At the PBE level, InGa3AlAs5 (indium gallium aluminum arsenide) in #8 shows a heat of formation of -0.34 eV per atom.
According to PBEsol+D3, B2 MgAg (remark: doubtful: it includes the strain energy of another functional's geometry) has a heat of formation of -0.35 eV per atom. Experiment gives it a formation enthalpy of -36.9 kJ/mol, or -0.191 eV per atom (at 273 K, by solution calorimetry).
According to PET-OMat-S (machine-learned potential), ZrCo6Si4Ge2 in #156 has a heat of formation of -0.52 eV per atom.
At the r²SCAN level, hexagonal WSi2 in #181 (remark: doubtful: it includes the strain energy of another functional's geometry) shows a heat of formation of -0.23 eV per atom. As measured, WSi2 (I4/mmm) has a formation enthalpy of -22.4 kcal/mol (298 K).
According to AM05, NaAgGeS3 in P21 (remark: doubtful: it includes the strain energy of another functional's geometry) has a heat of formation of -0.47 eV per atom.
According to PET-OMat-S (machine-learned potential), Mn2CoNiP2 (manganese cobalt nickel phosphide) in #11 has a heat of formation of -0.62 eV per atom.
According to r²SCAN, Hf3ZrNi7Ge6 (hafnium zirconium nickel germanide) in #166 (remark: doubtful: it includes the strain energy of another functional's geometry) has a heat of formation of -0.59 eV per atom.
According to PBEsol, Hf4CN2 in #119 has a heat of formation of -1.42 eV per atom.
At the BLYP level, Nb4NiSi in P4/mcc shows a heat of formation of -0.26 eV per atom.
At the SCAN level, CaCu5-type LaCu5 in P6/mmm (remark: doubtful: it includes the strain energy of another functional's geometry) shows a heat of formation of -0.16 eV per atom. Experimentally, it has a formation enthalpy of -75.7 kJ/mol (298 K).
At the MS2 level, Zn2As3I in #15 (remark: doubtful: it includes the strain energy of another functional's geometry) shows a heat of formation of -0.22 eV per atom.
At the PBEsol level, Sr2CeSnO6 (strontium cerium tin oxide) in #123 shows a heat of formation of -2.67 eV per atom.
At the PET-OMAD-S+D3(BJ) (machine-learned potential) level, CdZnCl4 in C2/m shows a heat of formation of -1.17 eV per atom.
According to SevenNet-l3i5+D3(BJ) (machine-learned potential), MgZnGa3AlO8 in R3m has a heat of formation of -2.24 eV per atom.
According to MACE-MPA-0 (machine-learned potential), Pb2SSe in #31 has a heat of formation of -0.56 eV per atom.
At the PBE level, Ga2AsBi in #156 shows a heat of formation of -0.10 eV per atom.